First-principles data

We ran HSE06 on tetragonal LaRuSn (P4/nmm) and found that its volume is 25.1 A^3/atom.
We ran r2SCAN+D3(BJ) on monoclinic HfS₅SeSn₂ (Cm) (remark: doubtful) and found that its directionally averaged hole effective mass (harmonic mean) is 0.402 m_e.
We ran PBEsol on MgLaPt2P2 (P-3m1) and found that its E_f is -1.07 eV atom⁻¹.
When trigonal Al₂O₆W (P3̄1m) (-2.4% biaxial strain in the (0001) plane) is calculated with PET-OMat-S (machine-learned potential), the volume is 9.4 A^3/atom.
When cubic Pd₃Zr (Pm3̄m) is calculated with optB88-vdW, the volume is 16.3 A^3/atom. When Pd3Zr (P63/mmc) is measured, the volume is 15.74 Å³/atom (diffraction).
When trigonal CaI₆RbSb (P312) (+1.5% biaxial strain in the (0001) plane, other dimensions held) is calculated with r2SCAN, the computed Eg is 2.83 eV.
We ran MACE-MPA-0 (machine-learned potential) on tetragonal Ag₂Au (I4/mmm) (+1% biaxial strain in the (001) plane) and found that its volume is 18.1 A^3/atom.
We ran LDA on trigonal Ni₃Si₃Ti₂Zr (P3m1) and found that its average electron effective mass is 0.79 m_e.